crystal; space group; case; theory; result; experiment
calcium zirconate; R-3, #148; -; r2SCAN; bulk modulus 138 GPa; CaZrO3 (GdFeO3-type perovskite, Pnma): bulk modulus 154 GPa (isothermal, from high-pressure compression)
TaMoCl7; P42/mmc; -; r2SCAN+rVV10; volume 26 Å³/atom; -
MnNi3Be4; I4/mmm, #139; compare: mixture; BEEF-vdW against the same mixture; energy in BEEF-vdW above the mixture of its competing phases 32 meV per atom; -
RbFeCrF6; I-4m2, #119; -; r2SCAN+U; magnetic moment 0.8 μB/atom; -
pyrophanite (manganese titanate); -; -; r2SCAN+U; lesser of the donor's d share of the valence edge and the acceptor's d share of the conduction edge 49 %; -
ZrGe; Pnma; -; PBE; "shear modulus 71 GPa; Young's modulus 179 GPa"; -
manganese(II) bicarbonate; P21/c, #14; -; r2SCAN+U+rVV10; "density 2.77 g/cm³; energy above competing phases 12 meV/atom"; -
LiFe2F6; C2/m, #12; -; r2SCAN+U; volume 11 Å³/atom; LiFe2F6 (P42nm): volume 11.34 Å³/atom (diffraction)
Tl3SbSe3; R3m, #160; -; r2SCAN+rVV10; formation energy -0.4 eV/atom; -
HP2O2F3; P1; -; r2SCAN+D4; formation energy -1.9 eV/atom; -
Nb2WB2; P4/mbm, #127; -; PBE; calculated band gap 0.0 eV; -
PbI2; Cmce; -; PBE; volume 51 Å³/atom; PbI2 (R-3m): volume 41.84 Å³/atom (diffraction)
pseudobrookite-type Ga2TiO5; -; -; r2SCAN; "density 5.00 g/cm³; energy above competing phases 43 meV/atom; cohesive energy 5.58 eV/atom"; -
titanium monohydride; P-3m1, #164; -; r2SCAN; magnetic moment 0.0 μB/atom; -
kagome metal potassium vanadium antimonide; -; no spin; r2SCAN; formation energy -0.3 eV/atom; -
iron(III) fluoride; R-3, #148; -; HSE06; "calculated least direct gap 5.24 eV; density 2.89 g/cm³"; FeF3 (D0_12, R-3c): density 3.52 g/cm³